First-principles data

STe₂Zr [P2₁/m, no. 11] by HSE06 → computed E_gap 0.00 eV
CaScHf2N4 [Imma] by HSE06 → computed E_gap 0.00 eV
antimony trifluoride (SbF₃) [P4/nmm, no. 129] by HSE06 → computed E_gap 4.60 eV; vs measured: SbF3 (Ama2): optical gap = 4.3 eV (UV-vis-NIR absorption edge)
FMo₂O₇Tm [P2/c, no. 13] by r2SCAN (remark: 4f levels left out) → computed E_gap 3.36 eV
BrHIRb [Pm, no. 6] by HSE06 → computed E_gap 4.84 eV
AmHg2Cd [Fm-3m] by r2SCAN → computed E_gap 0.00 eV
SrRuRh2Ga4 [R-3m] by r2SCAN → computed E_gap 0.00 eV
C₁₈H₁₅N₃O [P2₁, no. 4] by HSE06 → computed E_gap 3.83 eV